orthorhombic Li2BiInS4 (Imma) by r2SCAN → electronic permittivity 7.38, lowest optical vibration 50 cm⁻¹, highest vibration at Γ, with the longitudinal shift 329 cm⁻¹, largest principal refractive index 2.78, mean Born charge of In 3.51 e
kesterite Ag2ZnGeS4 by r2SCAN → electronic permittivity 6.48, lowest optical vibration at Γ 31 cm⁻¹, highest vibration at Γ, with the longitudinal shift 396 cm⁻¹
monoclinic RbKLuF5 (C2/m) by r2SCAN → electronic permittivity 2.10
LaAgO2 (R-3m) by r2SCAN → electronic permittivity 4.48, lowest optical vibration at Γ 84 cm⁻¹, highest vibration at Γ, with the longitudinal shift 614 cm⁻¹
rhombohedral NaBeF3 (sodium trifluoroberyllate) (R-3c) by r2SCAN → electronic permittivity 1.78
AlNb2O2(PO4)3 (P1) by r2SCAN → electronic permittivity 2.58, lowest optical vibration at Γ 50 cm⁻¹, highest vibration at Γ, with the longitudinal shift 1239 cm⁻¹
rhombohedral LaBiAl2O6 (R3) by HSE06 → electronic permittivity 4.78, lowest optical vibration at Γ 77 cm⁻¹, highest vibration at Γ, with the longitudinal shift 765 cm⁻¹
ErAlO3 (Pnma) by r2SCAN → electronic permittivity 3.78, lowest optical vibration at Γ 100 cm⁻¹, highest vibration at Γ, with the longitudinal shift 763 cm⁻¹, mean frequency of the polar vibrations 260 cm⁻¹
tetragonal Bi2O2Se (bismuth oxyselenide) (I4/mmm) by r2SCAN → electronic permittivity 10.96, lowest optical vibration at Γ 17 cm⁻¹, highest vibration at Γ, with the longitudinal shift 513 cm⁻¹, mean frequency of the polar vibrations 18 cm⁻¹; vs measured: electronic permittivity 13.3 (single crystal, in the basal plane, infrared reflectivity fit)
tetragonal LaSCl (lanthanum sulfochloride) (P4/nmm) by r2SCAN → electronic permittivity 4.74
cubic CsPaO3 (Pm-3m) by r2SCAN → electronic permittivity 4.59, lowest optical vibration at Γ 111 cm⁻¹, highest vibration at Γ, with the longitudinal shift 627 cm⁻¹
hexagonal CsV3O6(TeO3)2 (P63) by r2SCAN → electronic permittivity 4.58, lowest optical vibration at Γ 51 cm⁻¹, highest vibration at Γ, with the longitudinal shift 965 cm⁻¹, mean frequency of the polar vibrations 150 cm⁻¹
CdNb2O6 (P-3) by HSE06 → electronic permittivity 4.35, lowest optical vibration at Γ 123 cm⁻¹, highest vibration at Γ, with the longitudinal shift 814 cm⁻¹
beta-Zn2(SeO3)Cl2 by r2SCAN → electronic permittivity 3.08
orthorhombic Li2HgSCl2 (Cmc21) by r2SCAN → electronic permittivity 3.34
monoclinic Be3B2C4N4 (C2) by r2SCAN → electronic permittivity 4.98
(C4H5O2N3)(NH3) (P1) by HSE06+D3 → electronic permittivity 2.67, lowest optical vibration at Γ 73 cm⁻¹, highest vibration at Γ, with the longitudinal shift 3625 cm⁻¹
monoclinic NaSb(PO4)2 (C2/m) by r2SCAN → electronic permittivity 2.77
rhombohedral TlLaCdSe3 (R3m) by r2SCAN → electronic permittivity 7.00, lowest optical vibration at Γ 32 cm⁻¹, top vibration frequency 215 cm⁻¹
orthorhombic lanthanum orthotantalate by r2SCAN → electronic permittivity 4.69, lowest optical vibration at Γ 54 cm⁻¹, highest vibration at Γ, with the longitudinal shift 851 cm⁻¹, mean frequency of the polar vibrations 120 cm⁻¹; vs measured: LaTaO4 (monoclinic P21/c): electronic permittivity 4.63 (ceramic, 300 K, infrared reflectivity fit)
NbO2(ClO2) (P21) by PBEsol → electronic permittivity 5.00, lowest optical vibration at Γ 43 cm⁻¹, highest vibration at Γ, with the longitudinal shift 913 cm⁻¹, total width of the hyperbolic ranges 650 cm⁻¹, lowest polar vibration 43 cm⁻¹
orthorhombic PaO(IO4) (Pna21) by PBEsol → electronic permittivity 6.11, lowest optical vibration at Γ 38 cm⁻¹, highest vibration at Γ, with the longitudinal shift 765 cm⁻¹, ions' part of the static permittivity 33.9, mean frequency of the polar vibrations 127 cm⁻¹
LiBeF3 (Fmmm) by r2SCAN → electronic permittivity 1.61
rhombohedral SrTeO3 (strontium tellurite) (R3c) by r2SCAN → electronic permittivity 3.68, lowest optical vibration at Γ 90 cm⁻¹, highest vibration at Γ, with the longitudinal shift 737 cm⁻¹, mean frequency of the polar vibrations 150 cm⁻¹